Formula, Space group, Case, Functional, Remark, Result, measured
iseite (Mo3Mn2O8), -, -, HSE06+D3, D3 may have made this false, Mn spin moment 4.16 μB; Mo spin moment 0.00 μB, "ordered moment = 4.2 μB (for Mn, with the two Mn sites' moments constrained to be equal, at 2 K, by neutron diffraction, on a powder)"
T′-Nd2CuO4, I4/mmm, -, BLYP, -, a-axis length 4.025 angstrom; lattice parameter c 12.551 angstrom, "a = 3.949, c = 12.187 Å (293 K, diffraction)"
ZnWO4, P2/c, -, r2SCAN+D4, the highest of several in any direction, LO(Γ) frequency 901 cm⁻¹, -
RbAuCl4, C2/c, on the r2SCAN+rVV10 structure, G0W0@PBE, -, computed Eg (direct) 4.10 eV, -
zinc-blende GaP, F-43m, -, B3LYP, -, a-axis length 5.531 angstrom, a = 5.45 Å (300 K)
NaCl-type ytterbium monosulfide, -, -, r2SCAN+rVV10, -, TO(Γ) frequency 236 cm⁻¹, zone-centre TO phonon = 199 cm⁻¹ (IR)
ThCr2Si2-type Pd2BaAs2, #139, -, GGA-PBE, -, volume 21.7 Å³ per atom, -
L21 FeCo2Ge, -, -, revPBE+D3, -, ΔHf -0.24 eV atom⁻¹, "formation enthalpy = -46.39 kJ/mol (powder, 298 K, high-temperature direct synthesis calorimetry)"
CsCl-type thallium(I) iodide, #221, -, r²SCAN, without LO-TO splitting, maximum zone-center phonon frequency (no LO-TO splitting) 24 cm⁻¹, zone-centre TO phonon = 52 cm⁻¹ (CsCl type)
tetragonal gadolinium lithium fluoride, #88, -, HSE, -, C33 155 GPa; C44 38.5 GPa; C66 27.3 GPa, -
zinc-blende GaAs, F-43m, -, RPBE, -, TO(Γ) frequency 244 cm⁻¹, zone-centre TO phonon = 266 cm⁻¹ (infrared absorption maximum)
orthorhombic BaV2O6·H2O, #19, -, "r2SCANh, Reuss's bound, as under hydrostatic pressure", -, bulk elastic modulus 31 GPa, -
tetragonal AlRe2, #139, -, GGA-PBEsol, -, ΔHf -0.25 eV atom⁻¹, -
cubic mercury chromium sulfide, #227, on the r2SCAN structure, PBEsol with ACBN0's U's, -, computed band-gap energy 1.05 eV, optical gap = 1.4 eV (optical absorption edge)
cubic disodium tungstate, -, -, r2SCAN+rVV10, -, a-axis length 9.035 angstrom, "a = 9.122 Å (cubic spinel, ceramic, 300 K, powder XRD)"
orthorhombic Al2Fe3Si4, #63, -, r2SCANh, -, net magnetization 0.00 μB per atom, -
alpha-sodium iridate, -, -, B3LYP, the highest of several in any direction, LO(Γ) frequency 594 cm⁻¹, -
monazite-type samarium orthophosphate, -, -, B3LYP, 4f levels left out, computed band-gap energy 7.77 eV, -
BaEr2ZnO5, Pnma, -, PBE+D3, -, ε(0) 20.2, "static permittivity = 16.3 (ceramic, at 9.9 GHz)"
orthorhombic Ru3Ba4O10, #64, -, HSE06+D3, -, C33 182 GPa; C44 57.1 GPa; C66 49.0 GPa, -
fcc metallic lead, -, -, HSE06+D3, -, bulk elastic modulus 55 GPa, bulk modulus = 43 GPa (fcc)
pyrite-type manganese ditelluride, -, -, HSE06+D3, D3 may have made this false, computed Eg (direct) 0.57 eV, -
B1 lead(II) sulfide, -, on the r2SCAN+rVV10 structure, B3LYP, -, computed band-gap energy 1.28 eV, band gap = 0.42 eV (NaCl type)
CuAl2-type iron digermanide, -, -, MS2, -, ΔHf -0.12 eV atom⁻¹, -
NiO, Fm-3m, -, revPBE, -, NAC-corrected ω_max at Γ 418 cm⁻¹; LO(Γ) frequency 418 cm⁻¹, "zone-centre LO phonon = 577 cm⁻¹ (298 K, neutron scattering)"
rhombohedral antimony(III) telluride, -, -, "PET-MAD, harmonic, on a structure that the potential relaxed and DFT didn't", without LO-TO splitting, maximum zone-center phonon frequency (no LO-TO splitting) 175 cm⁻¹, highest zone-centre phonon = 166.4 cm⁻¹ (Raman)
cubic perovskite strontium germanate, -, -, GGA-PBE, -, effective isotropic shear modulus μ 116 GPa; isotropic modulus of elasticity E 280 GPa; isotropic Poisson's ratio 0.206; C11 277 GPa; C12 99.2 GPa; C13 99.2 GPa, -
full-Heusler TiRu2Si, -, -, BEEF-vdW, -, a-axis length 6.004 angstrom, "a = 5.96 Å (L2_1, powder, XRD Rietveld refinement)"
Ba2BiFeS5, Pnma, -, HSEsol, in its own antiferromagnetic order, net magnetization 0.00 μB per atom, -
magnesite (magnesium carbonate), #167, -, "MS2, Reuss's bound, as under hydrostatic pressure", -, bulk elastic modulus 112 GPa, "bulk modulus = 103 GPa (calcite structure, powder, 300 K, high-pressure synchrotron XRD)"
L12 Fe3Pt, Pm-3m, -, GGA-PBE, -, net magnetization 2.12 μB per atom, saturation moment per atom = 2.15 μB
Lu5Sn3, P63/mcm, -, r2SCAN+D4, -, volume 25.9 Å³ per atom, -